Simulation summary

CuAl2-type AgIn₂ (101), t_film = 6.6 Å
functional: DFT-r2SCAN
work function: 4.06 eV

metallic rhodium (Rh), (0001) film, thickness ≈ 11 Å, Ru substituted for the outermost Rh
functional: DFT-PBEsol
electronic density of states near the Fermi level (within about 0.2 eV): 1.520 states/eV per atom

TiCrO₄ (100) in Pmn2₁, t_film = 4.4 Å
functional: PET-OMat-S (machine-learned potential)
surface energy σ: 1.18 J/m2

Ta₄C₃ in R3m, neutral carbon vacancy defect (site 1 of 3), 28-atom supercell
functional: DFT-PBE
average outward displacement of the defect's nearest neighbors: 0.018 angstrom
displacement d_max of the most displaced host atom: 0.050 angstrom

rhombohedral graphite (carbon) in R3̄m, sheet, 4-layer slab
functional: rev-vdW-DF2
remark: doubtful
work function: 4.46 eV
experiment: C (graphene, P63/mmc): work function = 4.6 eV (monolayer)

CdGeHf₂Cl₁₂ in R3̄m
functional: rev-vdW-DF2
remark: doubtful
hole conductivity effective mass (directional harmonic mean): 3.309 m0

tavorite FeSO₄F in C2/c
functional: DFT-r2SCAN
remark: not the ground state
magnetization M: 0.71 μB per atom

CdZn₄S₅ (112̄0) in R3m, t_film = 3.8 Å
functional: DFT-r2SCAN
EA: 3.26 eV

Si2GeN4 in P1
functional: DFT-r2SCAN
a: 5.723 angstrom
lattice constant b: 7.881 angstrom
lattice constant c: 7.914 angstrom

Ta₂F in Fmmm, neutral fluorine interstitial, tantalum-rich, 36 atoms/cell
functional: DFT-PBE
remark: doubtful: it includes the strain energy of another functional's geometry
formation energy: -0.58 eV

ZrCuSi2 in P4/nmm, (100) surface, 7.4 Å film
functional: DFT-PBEsol
surface energy σ: 2.13 J/m2

Ga₂AlAs₃ in P2₁, neutral antisite gallium on the aluminum sublattice, 24-atom supercell, referenced to the pure elements
functional: DFT-PBEsol
formation energy: 0.26 eV